Simulation summary

* Pt3Pd2Ni3Si4 (Pm): DFT (PBE) density of states within about 0.4 eV of the Fermi level 0.212 states/eV per atom
* InAl2N3 (P3m1): HSE06@PBE computed smallest direct gap 2.301 eV
* SiC (P63mc), -1% isotropic strain within the (0001) plane: HSE06@PBE computed smallest direct gap 4.130 eV [experimental value: unstrained SiC (3C, F-43m): smallest direct gap = 6.0 eV (298 K)]
* PdCo3 (Fm-3m): DFT (PBEsol) formation energy 0.21 eV/atom
* PbCaZr2O6 (P4/mmm): MACE-MPA-0 (machine-learned potential) formation energy -2.88 eV/atom
* V3Pt (Pm-3n): PET-MAD-S 1.6 (machine-learned potential) formation energy -0.48 eV/atom
* Ba3PbO (Pm-3m), on the lattice of Sr3PbO: DFT (PBEsol) density of states within about 0.2 eV of the Fermi level 0.227 states/eV per atom, shear modulus (Hill average) 40.47 GPa, Young's modulus (Hill average) 104.6 GPa, elastic constant C11 156.5 GPa, elastic constant C12 47.88 GPa, elastic constant C44 33.18 GPa
* Ca2OI2 (Cmmm): hybrid DFT (HSE06) computed smallest direct gap 3.086 eV
* KFe2F6 (C2/c): DFT (r2SCAN) magnetic moment 0.00 μB/atom
* BaAlBO3F2 (P-62c), +1.5% uniaxial strain along [0001]: WC (remark: doubtful) hole mass (harmonic mean over directions) 4.967 m_e
* ordered Ge0.5Si0.5O2 (Cmmm): DFT (PBEsol) lowest optical phonon at the zone centre (negative if imaginary) 179.0 cm⁻¹, mean electronic relative permittivity 3.928
* Sn3Bi2 (Pn-3m): DFT (PBEsol) volume 37.4 Å³/atom
* beta-WP2, +2.4% isotropic strain within the (001) plane: DFT (PBE) longest distance from W to its first shell of neighbours 2.559 Å, strain normal to the (001) plane -1.580 %
* PdNiGe2 (P4mm): MACE-MPA-0 (machine-learned potential) volume 14.8 Å³/atom
* w-BN (P63mc), -0.8% isotropic strain within the (11-20) plane: DFT (PBEsol) volume 5.8 Å³/atom [experimental value: unstrained BN (F-43m): volume = 5.91 Å³/atom (diffraction)]
* NaCl-type LuBi: PBEsol+D3(BJ) density of states within about 0.2 eV of the Fermi level 0.152 states/eV per atom, mean Fermi velocity 8.071 10⁵ m/s
* ordered Cd0.5Zn0.5Te (P3m1), +3% isotropic strain within the (0001) plane: DFT (PBEsol) computed band gap 0.71 eV
* ordered Hf0.5Ti0.5Se2 (C2/m), -0.75% isotropic strain within the (001) plane: PBE+D3(BJ) lattice constant a 13.36 Å, lattice constant b 3.577 Å, lattice constant c 6.256 Å, density 6.768 g/cm³, mean distance to the nearest neighbour 2.581 Å, shortest distance from Hf to its first shell of neighbours 2.637 Å
* ordered NiGe0.125Si0.875 (Cm): DFT (PBEsol) lattice constant a 11.12 Å, lattice constant b 6.686 Å, lattice constant c 5.157 Å, density 6.398 g/cm³, mean distance to the nearest neighbour 2.272 Å, β of the conventional cell 90.05 °
* CdZn5S3Se3 (P3m1): MACE-MPA-0 (machine-learned potential) lowest optical phonon at the zone centre (negative if imaginary) 30.74 cm⁻¹
* cubic GaAs, -1.5% isotropic strain within the (001) plane: PBE+D3(BJ) computed smallest direct gap 0.381 eV [experimental value: unstrained GaAs (zincblende, F-43m): band gap = 1.42 eV (300 K, spectroscopic ellipsometry)]
* PbTiO2Te (I4mm), pressure: 5 GPa: DFT (PBE) density of states within about 0.2 eV of the Fermi level 0.263 states/eV per atom
* ordered PbHf0.5Ti0.5O3 (P4/mmm), pressure: 9 GPa: DFT (r2SCAN) change in volume -4.370 %
* CoNiCu (Fmm2): DFT (PBE) magnetic moment 0.74 μB/atom